{"compound": "A15 GaMo3", "method": "GGA-PBEsol", "crystal density [g/cm3]": 10.02, "⟨d_NN⟩ [Å]": 2.528, "a [Å]": 4.912, "average Ga-site bond length (12 nearest neighbors) [Å]": 2.746, "expt.": "a = 4.939 Å (30 K, diffraction)"}
{"compound": "rock-salt CaS", "space_group": "Fm-3m", "method": "DFT-LDA", "hole eff. mass (directional harmonic avg.) [m0]": 0.450}
{"compound": "NaLi3S2", "space_group": "Pn-3m", "method": "GGA-PBEsol", "crystal density [g/cm3]": 1.710, "⟨d_NN⟩ [Å]": 2.572, "a [Å]": 5.941, "mean nearest-neighbour (NN) distance of lithium for a coordination number of 4 [Å]": 2.572, "mean nearest-neighbour (NN) distance of sodium for a coordination number of 4 [Å]": 2.572}
{"compound": "AlCuTi", "space_group": "P3m1", "method": "GGA-PBEsol", "crystal density [g/cm3]": 5.315, "⟨d_NN⟩ [Å]": 2.654, "a [Å]": 2.737, "cell length c [Å]": 6.664, "average Ti-site bond length (12 nearest neighbors) [Å]": 2.759}
{"compound": "zinc-blende aluminium arsenide", "space_group": "F-43m", "system": "uniaxial [111] strain of -1%", "method": "GFN1-xTB (tight binding)", "average volume per atom [Å³/atom]": 21.6, "expt.": "unstrained AlAs (F-43m): volume 22.67 Å³/atom (diffraction)"}
{"compound": "Zn3V", "space_group": "Pm-3m", "system": "at a pressure of 8 GPa", "method": "GGA-PBEsol", "calculated band-gap energy [eV]": 0.00}
{"compound": "B1 potassium fluoride", "method": "PBE0@PBE", "calculated band-gap energy [eV]": 9.20, "expt.": "band gap 10.8 eV"}
{"compound": "Pt", "space_group": "Fm-3m", "system": "+4.5% uniaxial strain along [110], other dimensions held", "method": "AM05+SOC", "near-Fermi-level density of states (DOS, window half-width ≈ 0.2 eV) [states/eV per atom]": 1.612, "Fermi velocity averaged over the Fermi surface [10⁵ m/s]": 3.954, "strain energy per atom [meV atom⁻¹]": 29.21, "longitudinal stress in uniaxial tension (+) or compression (−) [GPa]": 12.88}
{"compound": "B2 MgAg", "space_group": "Pm-3m", "system": "at 10 GPa", "method": "EAM (force field)", "average volume per atom [Å³/atom]": 17.7, "expt.": "MgAg (Pm-3m) at ambient pressure: volume 18.16 Å³/atom (diffraction)"}
{"compound": "HfSiC2", "space_group": "P3m1", "system": "-2.4% uniaxial strain along [1-100]", "method": "GGA-PBE", "hole eff. mass (directional harmonic avg.) [m0]": 0.637, "strain energy per atom [meV atom⁻¹]": 5.179, "longitudinal stress in uniaxial tension (+) or compression (−) [GPa]": -5.139}
{"compound": "GaInN2", "space_group": "R-3m", "method": "HSE", "calculated band-gap energy [eV]": 1.76, "expt.": "In0.5Ga0.5N (alloy, wurtzite, P63mc): band gap 1.75 eV (film, 295 K, optical absorption)"}
{"compound": "1T-palladium ditelluride", "system": "at a pressure of 1 GPa", "method": "GGA-PBEsol", "c13 [GPa]": 54.78, "c33 [GPa]": 91.38, "c44 [GPa]": 38.54, "Poisson's ratio from the Hill-averaged bulk and shear moduli": 0.309, "longitudinal sound speed in the polycrystalline material [km/s]": 3.764, "shear sound speed (polycrystalline) [km/s]": 1.979}
{"compound": "BaGe (barium monogermanide)", "space_group": "Cmcm", "method": "GGA-PBEsol", "remark": "doubtful", "room-temperature resistivity [μΩ cm]": 67.4}
{"compound": "defect chalcopyrite cadmium gallium telluride", "method": "GGA-PBEsol", "c13 [GPa]": 25.55, "c33 [GPa]": 47.34, "c44 [GPa]": 25.33, "Poisson's ratio from the Hill-averaged bulk and shear moduli": 0.260, "longitudinal sound speed in the polycrystalline material [km/s]": 3.058, "shear sound speed (polycrystalline) [km/s]": 1.741}
{"compound": "cubic SrF2", "space_group": "Fm-3m", "system": "-2.4% biaxial strain in the (001) plane", "method": "r²SCAN", "average volume per atom [Å³/atom]": 15.8, "expt.": "unstrained SrF2 (Fm-3m): volume 15.54 Å³/atom (diffraction)"}
{"compound": "B11 AuTi", "method": "GGA-PBEsol", "average volume per atom [Å³/atom]": 16.4, "expt.": "AuTi (Pm-3m): volume 17.23 Å³/atom (diffraction)"}